First-principles data

1. WSSe, free-standing 2D crystal, biaxial in-plane strain ε = +2%: DFT (PBE) (remark: doubtful) electron affinity χ 4.4 eV
2. B1 vanadium carbide: DFT (PBEsol) lattice constant a 4.116 angstrom, density 5.997 g/cm3, mean nearest-neighbour (NN) spacing 2.058 angstrom, shortest center-to-vertex distance in the C coordination polyhedron 2.058 angstrom, largest C–ligand distance in the first coordination shell 2.058 angstrom [expt.: a = 4.19 Å (fcc), density 5.65 g/cm³ (NaCl type)]
3. lithium iron(III) pyrophosphate in P2₁, monoclinic, (001) biaxial strain, ε = -3%: DFT (PBEsol) maximum local spin moment 4.069 Bohr magnetons, E_strain 8.412 meV per atom, average of the two in-plane principal stresses (tension taken as positive) -3.517 GPa [expt.: unstrained LiFeP2O7 (P21): ordered moment 4.6 μB (for Fe, at 1.5 K)]
4. Hf₃Ti₄N₇ in Immm, orthorhombic, under +1.2% shear between [100] and [010]: DFT (PBE) electronic density of states near the Fermi level (within about 0.4 eV) 0.390 states/eV per atom, E_strain 0.693 meV per atom, tangential stress 1.751 GPa
5. Mo₃Ni₃C in Fd3̄m, cubic: DFT (PBE) V/N 12 A^3/atom
6. ordered PbS₀.₅Se₀.₅ in P4/nmm, tetragonal, +1.5% biaxial strain parallel to (001), zero out-of-plane strain: DFT (r2SCAN) mean nearest-neighbour (NN) spacing 3.002 angstrom, shortest center-to-vertex distance in the S coordination polyhedron 2.959 angstrom, largest S–ligand distance in the first coordination shell 3.085 angstrom
7. Ag₂CuSn in P3m1, trigonal: SevenNet-0 (machine-learned potential) second-order elastic constant C44 13.02 GPa, VRH Poisson's ratio 0.426, longitudinal sound speed in the polycrystalline material 3.320 km s⁻¹, polycrystalline transverse sound velocity 1.193 km s⁻¹, Debye temperature ΘD from the average sound velocity 151.9 K
8. CsRbCa2Cl6 in P4/mmm: DFT (PBE) CBM effective mass 0.41 m₀
9. As₂I₂F₁₁ in C2, monoclinic: rev-vdW-DF2 V/N 17 A^3/atom
10. C₃GeSi₆ in R3m, rhombohedral: DFT (PBEsol) calculated bandgap 0.0 eV
11. HfSi₃C₄ in P3m1, trigonal, P = 20 GPa: LAK directionally averaged hole effective mass (harmonic mean) 2.420 m₀
12. CaFeO₂ in P4/mmm, tetragonal: DFT (PBE) lattice constant a 3.858 angstrom, lattice constant c 3.210 angstrom, density 4.447 g/cm3, mean nearest-neighbour (NN) spacing 2.074 angstrom [expt.: a = 3.891, c = 3.354 Å (diffraction)]
13. CdZn₃S₂Te₂ in Cmm2, orthorhombic, +2% biaxial strain parallel to (010), zero out-of-plane strain: PBE+D3 E_strain 7.409 meV per atom, average of the two in-plane principal stresses (tension taken as positive) 2.216 GPa
14. CoMnTe₂ in P3̄m1, trigonal: PET-OMat-S (machine-learned potential) (remark: without LO-TO splitting) highest-frequency Γ mode without LO–TO splitting 174 cm⁻¹
15. La₂Mn₃AuSi₄ in P4̄m2, tetragonal, (001) biaxial strain, ε = +0.5%: DFT (LDA) V/N 17 A^3/atom
16. Li8SrMgB4O12 in P2/m: DFT (PBE) CBM effective mass 0.58 m₀